Formula; Symmetry; Case; Method; Remark; Result; lab value
Cd1 Hg2 S1 Te2; No. 44; -; r2SCAN; -; enthalpy of formation -0.3 eV atom⁻¹; -
GdS2; P21/c; -; PBEsol; -; "unit cell dimension a 7.864 Å; length of lattice vector b 3.879 Å; lattice parameter c 7.765 Å; density 6.208 g/cc; mean nearest-neighbor separation 2.557 Å; conventional-cell β 90.01 degrees"; "a = 7.926 Å (diffraction, on the paper's own axes); GdS2 (phase not stated): density 5.98 g/cm³ (x-ray)"
Ta4AuC3 (tantalum gold carbide); No. 194; -; PBEsol; -; density of states within about 0.4 eV of the Fermi energy 0.383 states/eV per atom; -
C1 N2 Zr3; No. 187; substitutional F on the N site (site 1 of 2), 1 out of 12; r2SCAN; -; substitution energy E_sub -0.5 eV; -
Pb2SnSe3 (lead tin selenide); No. 12; -; HSE06; -; cell volume per atom 29 Å³ per atom; -
alpha-Cu3V2O8; P-1; B substituting for Cu (5-fold site), 1 in 6; HSE06; doubtful: it includes the strain energy of another functional's geometry; substitution energy E_sub -2.3 eV; -
Zn2Hg2S3Se; Pm; -; Stillinger-Weber (force field); -; bulk elastic modulus 71 GPa; -
Ti2RuNiGe2 (titanium ruthenium nickel germanide); No. 31; -; optPBE-vdW; -; density of states within about 0.4 eV of the Fermi energy 0.693 states/eV per atom; -
eulytine (Bi4Si3O12); -; -; HISS; -; "computed largest spacing between adjacent energy levels near the Fermi level 6.133 eV; computed HOMO-LUMO gap 6.133 eV"; optical gap 4.35 eV (single crystal, transmission cut-off wavelength)
Sc2VAlO6 (scandium vanadium aluminum oxide); No. 146; substitutional Zn on the Al site, 1 out of 4; HSE06; doubtful: the cell isn't fully relaxed; "computed largest spacing between adjacent energy levels near the Fermi level 1.911 eV; computed HOMO-LUMO gap 0.000 eV; total magnetization of the cell 7 μ_B; largest atomic spin magnetic moment 1.621 μ_B"; -
Hf2CoCu3Al2; P3m1; Ni substituting for Cu (next to 3 Al, 3 Co, 1 Cu and 4 Hf), 1 in 12; r2SCAN; -; "unit cell dimension a 4.126 Å; lattice parameter c 7.977 Å; average nearest-neighbor distance at the 11-coordinate dopant site 2.621 Å; volume change per atom -0.272 %"; -
V3CrMn intermetallic; No. 63; (0 0 1) facet, 6.1 Å thin film; r2SCAN; -; work function φ 4.8 eV; -
LaAg2Sn intermetallic; No. 194; (11-20) facet, 11.9 Å thin film; optB88-vdW; -; density of states within about 0.2 eV of the Fermi energy 0.658 states/eV per atom; -
Ca3Au2Zn2Sb4 (calcium gold zinc antimonide); No. 164; -; r2SCAN-L; -; density of states within about 0.4 eV of the Fermi energy 0.104 states/eV per atom; -
CaSnO3 (calcium tin oxide); No. 63; (1 1 0) facet, 9.0 Å thin film; mBEEF; -; E_vac − E_VBM 6.1 eV; CaSnO3 (Pnma): ionisation energy 8.207 eV (film, 17 nm, in situ UPS)
MgHgS2 (magnesium mercury sulfide); No. 8; (0 1 0) facet, 10.3 Å thin film; SCAN; -; electron affinity 4.3 eV; -
MgRhCuSn intermetallic; No. 216; (1 1 0) facet, 11.1 Å thin film; PBEsol; -; density of states within about 0.2 eV of the Fermi energy 0.434 states/eV per atom; -
As6 Ga1 In7 Sb2; No. 6; neutral Sb vacancy (next to 4 In), pure-element reservoirs, 32-atom supercell; LDA; -; E_form 2.1 eV; -
TaPtAl; F-43m; (110) surface, 14.9 Å film; WC; doubtful: it includes the strain energy of another functional's geometry; γ_surf 2.7 J m⁻²; -
Pd6CuGa intermetallic; No. 123; neutral Pd vacancy (site 1 of 2), pure-element reservoirs, 32-atom supercell; PBEsol; -; E_form 1.2 eV; -
Cs4CdNi3F12 (cesium cadmium nickel fluoride); No. 166; -; PBEsol; -; largest atomic spin magnetic moment 1.654 μ_B; -
hexagonal La2O3; P-3m1; -; MACE-MPA-0 (machine-learned potential); -; bulk elastic modulus 106 GPa; bulk modulus 113 GPa (powder, high-pressure equation of state)
Mg4In5Ga intermetallic; No. 123; (1 0 1) facet, 12.8 Å thin film; r2SCAN; -; "mean nearest-neighbor separation 3.000 Å; distance between the top and bottom atomic planes of the slab 12.39 Å; minimum interatomic distance 2.591 Å"; -
ScAs (scandium arsenide); No. 194; substitutional Hf on the Sc site, 1 out of 16; r2SCAN; -; "unit cell dimension a 3.862 Å; lattice parameter c 12.90 Å; average nearest-neighbor distance at the 6-coordinate dopant site 2.728 Å; volume change per atom -0.449 %"; -